| Crystal | Space group | System | Method | Remark | Result | measured |
|---|---|---|---|---|---|---|
| ErRh3C | No. 221 | - | SevenNet-l3i5 (machine-learned potential) | - | volume 14.5 Å^3/atom | - |
| HgGeI$_4$ | - | 2D form | GGA-PBEsol | - | valence band maximum below the vacuum level 5.84 eV | - |
| sulfur (S) | Cmmm, orthorhombic | - | vdW-DF-cx | - | average DOS within approximately ±0.2 eV of the Fermi level 0.445 states/eV per atom; ⟨v$_F$⟩ 14.78 10⁵ m/s | - |
| Ga$_3$In$_5$Se$_5$S$_3$ | Pm, monoclinic | +3% biaxial strain in the (001) plane | SevenNet-0+D3(BJ) (machine-learned potential) | - | elastic strain energy 13.19 meV atom⁻¹; direction-averaged in-plane stress σ$_{ip}$ (positive for tension) 2.464 GPa | - |
| potassium niobate (KNbO$_3$) | Pm$\bar{3}$m, cubic | +1.5% biaxial strain in the (001) plane | HSE06@PBE | doubtful: a single step from semilocal orbitals may not be sound here | calculated band gap E$_g$ 3.33 eV | - |
| Al$_2$NP | P3m1, trigonal | - | LDA | - | lowest Γ-point phonon frequency excluding acoustic modes (imaginary reported as negative) 143.7 cm^-1 | - |
| Ni$_2$Pt$_2$GeSi$_3$ | Pm, monoclinic | +0.8% biaxial strain in the (001) plane | optB88-vdW | - | average DOS within approximately ±0.2 eV of the Fermi level 0.234 states/eV per atom | - |
| ZrSiO4 | P-4m2 | - | GGA-PBEsol | - | calculated band gap E$_g$ 2.01 eV | ZrSiO4 (body-centred tetragonal, I41/amd): band gap = 6.5 eV (approximate) |
| Al$_2$GaInNi$_4$ | Pmmm, orthorhombic | - | GGA-PBE | without LO-TO splitting | highest optical phonon frequency at Γ 334 cm^-1 | - |
| Ni$_3$Sc$_2$C$_6$ | Cmmm, orthorhombic | - | GGA-PBE | - | formation energy per atom 0.27 eV/atom | - |
| ZnHgSe$_2$ | P3m1, trigonal | P3m1 order with 38% unlike pairs | GGA-PBE | - | formation energy per atom -0.42 eV/atom | - |
| calcium hexaboride (CaB$_6$) | Pm$\bar{3}$m, cubic | -1.5% uniaxial strain along [001] | LDA | - | volume 9.6 Å^3/atom | unstrained CaB6 (Pm-3m): volume = 10.17 Å³/atom (diffraction) |
| Sr2PbTiO6 | Amm2 | - | r²SCAN | doubtful | hole effective mass (harmonic mean over directions) 1.196 mₑ | - |
| In$_2$ZnSiO$_6$ | I4/m, tetragonal | - | LDA | - | volume 10.0 Å^3/atom | - |
| Be$_3$SbBi | Pmm2, orthorhombic | - | revPBE+D3(BJ) | - | average DOS within approximately ±0.2 eV of the Fermi level 0.117 states/eV per atom | - |
| Ti$_2$S$_3$Te | P3m1, trigonal | +1% biaxial strain in the (0001) plane | PBE+D3(BJ) | - | lattice parameter a 3.397 Å; length of lattice vector c 12.18 Å; volumetric mass density 4.359 g/cm³; nearest-neighbor distance averaged over all atoms 2.489 Å; shortest S–X distance (X in the first shell) 2.375 Å; maximum first-shell S–neighbour separation r$_{max}$ 2.464 Å | - |